RuNi4 (Immm) / PBEsol / ΔHf: 0.1 eV atom⁻¹
PbCd3SeTe3 (#25) / LDA / calculated bandgap: 0.9 eV
Ag3SCl2 (#71) / SevenNet-l3i5 (machine-learned potential) (remark: doubtful: it relaxed to a cell whose proportions differ from the given one's by over 8%) / frequency of the lowest Γ-point optical mode (negative values denote imaginary frequencies): 35.98 1/cm
C10H2Cl2O2S2 (#15) / r2SCAN+D3(BJ) / ΔHf: -0.1 eV atom⁻¹
Hf3Ti3Ni4Zn2 (I4/mmm), I4/mmm order with 100% unlike pairs / PET-OMat-S (machine-learned potential) / ΔHf: -0.3 eV atom⁻¹
MnCoGe (#194), -1.5% [11-20] uniaxial strain / r2SCAN / magnetization M: 1.4 μB/atom; vs experimental value: MnCoGe (hexagonal Ni2In-type, P63/mmc): saturation moment per atom = 0.9267 μB (literature measurement)
MgAsP (#33) / PET-OMAD-S (machine-learned potential) / mean atomic volume: 25 Å3/atom
Rh2NiAg3 (C2/m) / r2SCAN+rVV10 / magnetization M: 0.4 μB/atom